Simulation summary

GGA-PBEsol gives BaTaO3 (space group Pm-3m) (remark: doubtful) a D(E) averaged from about 0.2 eV below to about 0.2 eV above E_F of 0.240 states/eV per atom.
GLLB-SC gives Sn₃Ge₃N₈ (space group C2, #5) (+1% uniaxial strain along [100]) (remark: doubtful) a hole conductivity effective mass (directional harmonic mean) of 1.867 m0.
GGA-PBEsol predicts that an atomically thin sheet of In₈Te₂Se₅S has a lattice constant a of 4.058 Å, a unit-cell parameter b of 14.00 Å, a mean NN distance of 2.644 Å, a thickness excluding van der Waals radii of 5.688 Å, a shortest S–neighbor distance in the first coordination shell of 2.525 Å and a distance from sulfur to the furthest atom in its first coordination sphere of 2.551 Å.
GGA-PBE gives the yttrium indium nitride YInN₂ (space group P4/mmm, #123) a shear modulus (VRH average) of 99.18 GPa, a polycrystalline Young's modulus (Hill) of 244.1 GPa, an elastic stiffness constant C11 of 296.1 GPa, an elastic stiffness constant C12 of 63.23 GPa, an elastic stiffness constant C13 of 93.39 GPa and an elastic stiffness constant C33 of 266.2 GPa.
DFT-LDA gives the calcium hafnium tin oxide Ca₂HfSnO₆ (space group C2/m, #12) a cell volume per atom of 12.3 Å³ per atom.
GW (G₀W₀@PBE) predicts that LuTaO₄ (lutetium orthotantalate) (space group P-4m2, #115) (remark: doubtful) has a theoretical electronic band gap of 2.26 eV.
When NbN (Fm-3m) is measured, the volume is 10.52 Å³/atom (diffraction). GGA-PBEsol predicts that NbN (niobium mononitride) (space group Fm-3m, #225) has a cell volume per atom of 10.6 Å³ per atom.
MACE-MPA-0 (machine-learned potential) predicts that NaCl-type lutetium monobismuthide (+1.6% uniaxial strain along [111], other dimensions held) has an energy relative to the unstrained structure of 1.881 meV/atom and a tension-positive uniaxial stress of 1.249 GPa.
WC predicts that the Sc-Hf compound ScHf₃ (space group P6₃/mmc, #194) has a theoretical electronic band gap of 0.00 eV.
r2SCAN meta-GGA predicts that Al₂AsSb (space group P3m1, #156) has an electron band mass of 0.14 m0.
PET-OMAD-S (machine-learned potential) gives the tantalum lutetium sulfide TaLuS₂ (space group P-6m2, #187) a minimum optical phonon frequency ω_min at the Γ point (imaginary modes negative) of -49.62 cm-1.
GGA-PBE predicts that the lanthanum lutetium aluminum oxide LaLuAl₂O₆ (space group P4/mmm, #123) has a cell volume per atom of 10.5 Å³ per atom.
DFT-LDA predicts that ZrNbNi2 (space group Pm) has a D(E) averaged from about 0.2 eV below to about 0.2 eV above E_F of 1.103 states/eV per atom and an average electron speed at the Fermi level of 1.882 10⁵ m/s.
rev-vdW-DF2 predicts that the magnesium tin sulfide MgSnS₂ (space group P4mm, #99) (at 1 GPa) has a lattice constant a of 4.884 Å, a lattice parameter c of 3.927 Å, a density ρ of 3.672 g/cm3, a mean NN distance of 2.545 Å and an average Mg-site bond length (4 nearest neighbors) of 2.462 Å.
r2SCAN meta-GGA predicts that α-zirconium (space group P6₃/mmc, #194) has a minimum optical phonon frequency ω_min at the Γ point (imaginary modes negative) of 89.49 cm-1.
DFT-LDA gives the tungsten molybdenum telluride WMo₃Te₈ (space group Imm2, #44) (remark: doubtful: it includes the strain energy of another functional's geometry) a ΔE_f of -0.16 eV atom⁻¹.